Computed values

Calculations on ordered Sr$_{0.5}$Ba$_{0.5}$TiN$_2$ in P4mm with DFT (r2SCAN) yield a density of 5.110 g/cm³, a mean distance to the nearest neighbour of 2.119 Å, a lattice constant a of 3.938 Å, a lattice constant c of 7.892 Å and a mean distance from the Ba site to its 5 nearest neighbours of 2.780 Å. Calculations on CsBrF6 in R-3m (+2.25% biaxial strain in the (11-20) plane, other dimensions held) with DFT-LDA yield an energy relative to the unstrained cell of 2.767 meV/atom and a mean in-plane stress, positive in tension of 1.125 GPa. Calculations on RhZnScO$_4$ in Imma with evGW0@PBEsol yield a calculated band gap of 2.08 eV. Calculations on CSe$_2$ (carbon diselenide) in Pa$\bar{3}$ with DD-r2SCANH yield a calculated band gap of 4.87 eV. With r2SCAN+D3(BJ), we obtain for In$_2$ScAg$_3$Te$_6$ in C2 (remark: doubtful) a static permittivity of 11.1. Calculations on PbGa$_2$ZnN$_4$ in Pmm2 with PET-OMat-S (machine-learned potential) yield a lowest optical phonon at the zone centre (negative if imaginary) of 89.62 cm⁻¹, a mean lattice thermal conductivity at 300 K of 29.94 W/(m K) and a mean lattice thermal conductivity at 300 K with a single isotope of each element of 32.41 W/(m K). With hybrid DFT (HSE06), we obtain for kesterite copper zinc tin sulfide (-1.2% biaxial strain in the (001) plane) a calculated smallest direct gap of 1.343 eV. With TASK, we obtain for half-Heusler lithium zinc arsenide in F$\bar{4}$3m (-2% uniaxial strain along [110]) a calculated smallest direct gap of 1.887 eV. In the lab, unstrained LiZnAs (F-43m) shows a band gap of 1.51 eV (300 K, optical absorption edge). With DFT (PBEsol), we obtain for LiZn2GaPb in I-4m2 an energy of formation of 0.08 eV per atom. With PET-MAD-S 1.6 (machine-learned potential), we obtain for AlPt$_2$TiCa in I$\bar{4}$m2 an energy of formation of -1.04 eV per atom. Calculations on ordered Hf$_{0.25}$Zr$_{0.75}$AuAl in Imm2 with MACE-MPA-0 (machine-learned potential) yield a volume of 18.6 Å³ per atom. With r2SCAN+rVV10, we obtain for GeO (germanium(II) oxide) in P4/nmm a highest zone-centre vibration of the computed cell of 575.2 cm⁻¹. With r2SCAN+rVV10, we obtain for CaAl$_2$Si$_2$O$_8$ (CAS2) in P$\bar{3}$ a mean electron mass of 0.47 electron masses. Calculations on CuC$_2$NH$_2$I in P$\bar{1}$ with r2SCAN+D3(BJ) yield a volume of 14.8 Å³ per atom. With DFT (r2SCAN), we obtain for W$_5$V$_3$ in Im$\bar{3}$m (remark: without LO-TO splitting) a top optical phonon of 304 cm⁻¹. With MACE-MPA-0 (machine-learned potential), we obtain for Ag$_3$Zr$_2$Ge in Pmm2 a lowest optical phonon at the zone centre (negative if imaginary) of 33.26 cm⁻¹. Calculations on ordered Mg$_{0.25}$Cd$_{0.5}$Hg$_{0.25}$Te in Pm with DFT (PBEsol) yield a mean electron mass of 0.05 electron masses. Calculations on Sc$_2$LiO$_3$H in Immm with hybrid DFT (HSE06) yield a calculated smallest direct gap of 3.925 eV and a hole mass (harmonic mean over directions) of 0.711 m_e. With DFT-LDA, we obtain for ordered InP$_{0.6}$As$_{0.4}$ in C2 a volume of 25.9 Å³ per atom. With hybrid DFT (HSE06), we obtain for beta-copper(I) aluminate a lowest optical phonon at the zone centre (negative if imaginary) of 42.70 cm⁻¹. Calculations on ordered CaGa$_{0.5}$Al$_{0.5}$ in R3m with r2SCAN-L (remark: doubtful: it includes the strain energy of another functional's geometry) yield an energy of formation of -0.33 eV per atom. Calculations on NbFr$_2$SeCl$_5$ in I4mm (+3% uniaxial strain along [001]) with DFT (r2SCAN) yield a lowest optical phonon at the zone centre (negative if imaginary) of 33.55 cm⁻¹, a mean electronic relative permittivity of 3.175, a long-wavelength refractive index (mean over directions) of 1.782 and a birefringence (extraordinary less ordinary index) of 0.083. With r2SCAN+SOC, we obtain for InTa$_3$B in Pm$\bar{3}$m an energy of formation of -0.02 eV per atom. With r2SCAN+D3(BJ), we obtain for SiGeSe4O12 in P-1 a highest zone-centre vibration of the computed cell of 875.7 cm⁻¹ and an energy of mixing from GeSe2O6 and SiSe2O6 in the P21/c structure of 1.494 meV/atom.